Calculated properties

At the PET-OMat-S (machine-learned potential) level, Sn$_4$Ni$_3$Ru in R3 shows a C$_{44}$ of 37.85 GPa.

At the PET-OMAD-S+D3(BJ) (machine-learned potential) level, AlGa$_2$Sb$_3$ in P3m1 shows a C$_{44}$ of 23.38 GPa.

According to MACE-MPA-0 (machine-learned potential), Bi$_2$YO$_4$Cl in P4/mmm has a C$_{44}$ of 9.89 GPa, a polycrystalline Poisson's ratio ν (Hill average) of 0.324, a polycrystalline longitudinal elastic wave velocity v$_l$ of 3.770 km/s, an isotropic aggregate V$_S$ of 1.926 km/s and a Debye temperature from elastic constants of 248.1 K.

According to PET-OMAD-S (machine-learned potential), wurtzite mercury telluride in P6$_3$mc has a C$_{44}$ of 8.95 GPa, a polycrystalline Poisson's ratio ν (Hill average) of 0.378, a polycrystalline longitudinal elastic wave velocity v$_l$ of 2.550 km/s, an isotropic aggregate V$_S$ of 1.128 km/s and a Debye temperature from elastic constants of 116.3 K. In experiments on HgTe (F-43m), the Poisson's ratio is 0.35 (290 K, Hill average from single-crystal stiffnesses) and the longitudinal speed of sound is 2.76 km/s (298 K). In experiments on HgTe (sphalerite, F-43m), the Debye temperature is 142 K (0 K).

According to PBE, low cristobalite (silica) has a C$_{44}$ of 71.82 GPa, a polycrystalline longitudinal elastic wave velocity v$_l$ of 5.704 km/s, an isotropic aggregate V$_S$ of 4.350 km/s and a Debye temperature from elastic constants of 558.6 K. In experiments on it, the C44 is 67.2 GPa (Brillouin scattering) and the Debye temperature is 475 K (α-cristobalite, calorimetric, low-temperature limit, approximate). In experiments on SiO2 (amorphous), the transverse speed of sound is 3.76 km/s. In experiments on SiO2 (amorphous, fused quartz), the longitudinal speed of sound is 5968 m/s.

According to PBE, Al$_2$NP in P3m1 has a C$_{44}$ of 53.22 GPa.

According to PET-OMat-S (machine-learned potential), AlGaLu$_6$C$_2$ in P4/mmm has a C$_{44}$ of 68.06 GPa.

According to PBEsol, wurtzite mercury selenide in P6$_3$mc (at the lattice parameters of CdSe) (remark: doubtful) has a C$_{44}$ of 9.84 GPa, a polycrystalline Poisson's ratio ν (Hill average) of 0.416, a polycrystalline longitudinal elastic wave velocity v$_l$ of 3.028 km/s, an isotropic aggregate V$_S$ of 1.151 km/s and a Debye temperature from elastic constants of 128.0 K. When unstrained HgSe (F-43m) is measured, the Poisson's ratio is 0.361 (isotropic average of measured elastic constants) and the Debye temperature is 151 K.